DFT results

Crystal & Space group & Case & Method & Remark & Result & experimental value \\
\hline
In6P5As & C222, No. 21 & biaxially strained by +2.4% in the (001) plane, cell otherwise fixed & PBEsol & - & E_strained − E_unstrained 12.46 meV per atom; average in-plane stress (σxx + σyy)/2 (tensile > 0) 3.070 GPa & - \\
Pt6GeSi2 & P-6 & -1.5% biaxial strain in the (0001) plane & PBEsol & - & density of states within about 0.2 eV of the Fermi energy 0.202 states/eV per atom; E_strained − E_unstrained 4.159 meV per atom; average in-plane stress (σxx + σyy)/2 (tensile > 0) -3.115 GPa & - \\
Nb3MoS2Se6 & P3m1, No. 156 & - & rev-vdW-DF2 & - & calculated energy band gap 0.00 eV & - \\
HfZrCN & P2/m, No. 10 & -1% [001] uniaxial strain & PBEsol & - & longest N–neighbour distance in the first coordination sphere 2.302 Å; mean lateral strain ε_lat 0.228 % & - \\
CaF2-type cobalt disilicide & - & - & PBEsol+SOC & - & density of states within about 0.2 eV of the Fermi energy 0.339 states/eV per atom; mean Fermi velocity ⟨vF⟩ 7.593 10⁵ m/s & - \\
CdZnO2 & P-4m2 & - & SevenNet-l3i5 (machine-learned potential) & - & formation energy from the elements -1.19 eV/atom & - \\
titanium orthosilicate & Cmmm, No. 65 & -1% equibiaxial strain in (001) & PBEsol & - & calculated lowest direct band-gap energy E_dir 1.089 eV & - \\
fluorite zirconium dioxide & - & - & PBE & - & calculated lowest direct band-gap energy E_dir 3.737 eV & ZrO2 (monoclinic, P21/c): smallest direct gap 5.3 eV (electron energy loss spectroscopy) \\
nickel & Im-3m, No. 229 & - & r2SCAN & - & density of states within about 0.2 eV of the Fermi energy 1.106 states/eV per atom; mean Fermi velocity ⟨vF⟩ 3.871 10⁵ m/s; near-EF spin polarization -71.95 %; maximum local spin moment 0.691 Bohr magnetons & Ni (Fm-3m): ordered moment 0.6 μB (for Ni, reduced to saturation at 0 K) \\
WMoN & P2/m, No. 10 & sheared by +4.5% between the [010] and [100] axes & WC & - & density of states within about 0.2 eV of the Fermi energy 0.567 states/eV per atom; E_strained − E_unstrained 7.971 meV per atom; shearing stress 4.804 GPa & - \\
ZrPtS2Se2 & - & free-standing 2D crystal, biaxial strain ε∥ = -0.75% & GLLB-SC & - & directional harmonic mean hole mass ⟨1/mh*⟩⁻¹ 0.595 m_0 & - \\
V2CoNiSi8 & R3m, No. 160 & biaxially strained by +2% in the (0001) plane, cell otherwise fixed & PBE & - & density of states within about 0.4 eV of the Fermi energy 0.489 states/eV per atom; E_strained − E_unstrained 11.60 meV per atom; average in-plane stress (σxx + σyy)/2 (tensile > 0) 6.281 GPa & - \\
Ta2NbN3 & Imm2, No. 44 & -1.2% equibiaxial strain in (001) & PBEsol & - & volume per atom 11.1 Å3/atom & - \\
Re2Cr & P-3m1, No. 164 & +1.2% equibiaxial strain in (10-10) & LDA & - & density of states within about 0.2 eV of the Fermi energy 1.069 states/eV per atom; E_strained − E_unstrained 6.611 meV per atom; average in-plane stress (σxx + σyy)/2 (tensile > 0) 6.556 GPa & - \\
GaInO3 & R3c & -1.5% biaxial strain in the (0001) plane & PBE & - & calculated lowest direct band-gap energy E_dir 1.633 eV & unstrained GaInO3 (β-Ga2O3 type, C2/m): band gap 3.3 eV (approximate) \\
ScSb3Se2Te4 & R3m & - & PET-OMat-S+D3(BJ) (machine-learned potential) & - & Hill shear modulus 19.70 GPa; VRH-averaged elastic modulus E 49.63 GPa; Poisson's ratio from the Hill-averaged bulk and shear moduli 0.259 & - \\
demicheleite-(Cl) (BiSCl) & Pnma & +1% biaxial strain in the (001) plane & r2SCAN & - & average electron effective mass 0.73 m_0 & - \\
Na6SbAsO8 & P23 & - & HSE06 & - & calculated energy band gap 4.44 eV & - \\
Mn3Fe4Co & C2/m & - & MEAM (force field) & - & volume per atom 11.8 Å3/atom & - \\
AuIn2Sn2 & I4mm, No. 107 & - & PET-OMAD-S (machine-learned potential) & - & formation energy from the elements -0.05 eV/atom & - \\
GaScS3 & - & sheet & LDA & - & IP 6.84 eV & - \\
W3MoS8 & P-6m2, No. 187 & - & rev-vdW-DF2 & - & volume per atom 17.9 Å3/atom & - \\
Pd2GeSi & P2_1/m, No. 11 & - & PET-OMat-S (machine-learned potential) & - & bulk modulus B 133 GPa & - \\
EuSnN2 & P3m1, No. 156 & - & PBEsol & doubtful & near-EF spin polarization 89.12 % & - \\